First-principles data

Task: estimate the r2SCAN result for Ag₂HfTiO₅ (space group Cmm2).
Answer: cell volume per atom 14 A^3/atom

Task: estimate the r2SCAN result for V3O7 (space group P1).
Answer: cell volume per atom 11 A^3/atom

Q: What does r2SCAN give for PmS2 (space group P21/c)?
A: The cell volume per atom is 22 A^3/atom.

Q: What does r2SCAN+rVV10 give for Hg3(BH4)2Te2 (space group C2)?
A: The cell volume per atom is 16 A^3/atom.

Task: estimate the r2SCAN result for Nb2Cu2B (space group P21/m).
Answer: cell volume per atom 13 A^3/atom

Task: estimate the r2SCAN result for ordered Cd₀.₅Zn₀.₅O (space group P4̄m2).
Answer: cell volume per atom 14 A^3/atom

Task: estimate the r2SCAN result for TaFe₃ (space group Cmcm).
Answer: cell volume per atom 13 A^3/atom

Q: What does r2SCAN give for FeBe₃ (space group Pm3̄m) (nonmagnetic calculation)?
A: The cell volume per atom is 8 A^3/atom.

Task: estimate the r2SCAN result for SrTi₂Si₂ (space group I4/mmm).
Answer: cell volume per atom 21 A^3/atom

Task: estimate the r2SCAN result for NbO(PO₄) (niobium oxyphosphate) (space group P4₁2₁2).
Answer: cell volume per atom 14 A^3/atom
Experiment gives NbO(PO4) (P4/n) a volume of 11.97 Å³/atom (diffraction).

Task: estimate the r2SCAN+rVV10 result for RhSbTeO₆ (space group P3̄1c).
Answer: cell volume per atom 12 A^3/atom

Task: estimate the r2SCAN+rVV10 result for HgBe₄Se₅ (space group I4̄).
Answer: cell volume per atom 19 A^3/atom

Task: estimate the r2SCAN result for CaBiGaB₂O₇ (space group Cmm2).
Answer: cell volume per atom 11 A^3/atom

Task: estimate the r2SCAN+rVV10 result for MnNi₂Bi (space group Pmmn).
Answer: cell volume per atom 17 A^3/atom

Task: estimate the r2SCAN result for Zn3AlCrN4 (space group P21/c).
Answer: cell volume per atom 11 A^3/atom

Q: What does r2SCAN+rVV10 give for InBS₃ (space group Cc)?
A: The cell volume per atom is 19 A^3/atom.

Q: What does r2SCAN give for Ag4TaSb3O12 (space group R3m)?
A: The cell volume per atom is 14 A^3/atom.

Q: What does r2SCAN give for Y₂PtO₅ (space group Pbcn)?
A: The cell volume per atom is 13 A^3/atom.

Q: What does r2SCAN+rVV10 give for NaHgBi (space group Pnma)?
A: The cell volume per atom is 29 A^3/atom.

Q: What does HSE06 give for Li2FeP4O12 (space group Pc)?
A: The cell volume per atom is 12 A^3/atom.

Task: estimate the r2SCAN+rVV10 result for ordered CuTe₀.₂S₀.₈ (space group R3m).
Answer: cell volume per atom 18 A^3/atom

Q: What does r2SCAN give for Ti4CoIr (space group P4/nbm)?
A: The cell volume per atom is 16 A^3/atom.

Task: estimate the r2SCAN result for Ag₂SiO₃(O₂) (space group P2₁).
Answer: cell volume per atom 13 A^3/atom

Q: What does r2SCAN give for MnFe₂Sb₃ (space group P6₃/mcm)?
A: The cell volume per atom is 19 A^3/atom.

Q: What does r2SCAN+rVV10 give for ZnGaSnSb₃ (space group Cm)?
A: The cell volume per atom is 30 A^3/atom.

Q: What does r2SCAN+rVV10 give for Sb₄As₂Te₃ (space group Cm)?
A: The cell volume per atom is 30 A^3/atom.

Q: What does r2SCAN give for LuMoO3 (space group Pnma)?
A: The cell volume per atom is 12 A^3/atom.

Q: What does r2SCAN+rVV10 give for AlTiS₃ (space group P3̄m1)?
A: The cell volume per atom is 20 A^3/atom.

Q: What does r2SCAN give for Ba₃B₁₇O₄ (space group Pmn2₁)?
A: The cell volume per atom is 11 A^3/atom.

Task: estimate the PBEsol result for Co₃Ga₂ (space group R3̄m).
Answer: cell volume per atom 12 A^3/atom

Task: estimate the r2SCAN result for LaMg₂GaO₅ (space group P1).
Answer: cell volume per atom 11 A^3/atom

Task: estimate the r2SCAN result for InAl3O6 (space group P42/mcm).
Answer: cell volume per atom 10 A^3/atom